{"compound": "KNaB2S4", "space_group": "C2", "method": "r2SCAN+rVV10", "net moment [μB/atom]": 0.00}
{"compound": "FeF3 (iron trifluoride)", "space_group": "Amm2", "experimental value": "FeF3 (R-3c): volume 12.98 Å³/atom (diffraction)", "method": "r2SCAN+U", "volume [Å³/atom]": 14.3}
{"compound": "Mg6Ni8Zn8Ge7", "space_group": "Fm-3m", "method": "r2SCAN", "net moment [μB/atom]": 0.00}
{"compound": "BeAlB", "space_group": "F-43m", "method": "r2SCAN", "shear modulus [GPa]": 142.5, "Young's modulus [GPa]": 322}
{"compound": "PaUTe8", "space_group": "P4/mcc", "method": "r2SCAN", "energy of formation [eV/atom]": -0.64}
{"compound": "UMn2BiN", "space_group": "P21/m", "method": "r2SCAN+rVV10", "energy of formation [eV/atom]": -0.64}
{"compound": "NaLaTi2O6 (sodium lanthanum titanate)", "space_group": "R32", "method": "r2SCAN", "electronic permittivity by r2SCAN": 5.86}
{"compound": "orthorhombic lanthanum rhodate", "method": "r2SCAN", "energy of formation [eV/atom]": -2.39}
{"compound": "NaLuF4", "space_group": "P1", "method": "r2SCAN", "shear modulus [GPa]": 48.8, "Young's modulus [GPa]": 124}
{"compound": "K2NiF4-type barium orthoplumbate", "experimental value": "band gap 1.7 eV (tetragonal, powder)", "method": "HSE06", "calculated band gap [eV]": 2.54}
{"compound": "BaLaCu2O5", "space_group": "P4/mmm", "method": "r2SCAN", "energy of formation [eV/atom]": -2.04}
{"compound": "CoO (cobalt monoxide)", "space_group": "P6_3/mmc", "experimental value": "CoO (cubic, Fm-3m): formation enthalpy -237.9 kJ/mol (298.15 K)", "method": "r2SCAN+U", "energy of formation [eV/atom]": -1.15}
{"compound": "Rb3K7S5", "space_group": "C2", "method": "r2SCAN", "net moment [μB/atom]": 0.00}
{"compound": "CrN (chromium mononitride)", "space_group": "Pm-3n", "experimental value": "CrN (phase not stated): ordered moment 2.4 μB (for Cr, 77 K)", "method": "r2SCAN", "largest atomic moment [μB]": 2.08, "magnetisation [T]": 0.00, "size of the spin polarisation at Fermi level [%]": 0.0, "lead of parallel spins over the best other order [meV per magnetic atom]": -39}
{"compound": "SnClF (tin(II) chloride fluoride)", "space_group": "R-3", "experimental value": "SnClF (Pnma): volume 22.59 Å³/atom (diffraction)", "method": "r2SCAN+rVV10", "volume [Å³/atom]": 23.0}
{"compound": "AgAlCl5", "space_group": "C2/m", "method": "r2SCAN+rVV10", "density [g/cm³]": 2.53, "energy above competing phases [meV/atom]": 42, "cohesive energy [eV/atom]": 3.18}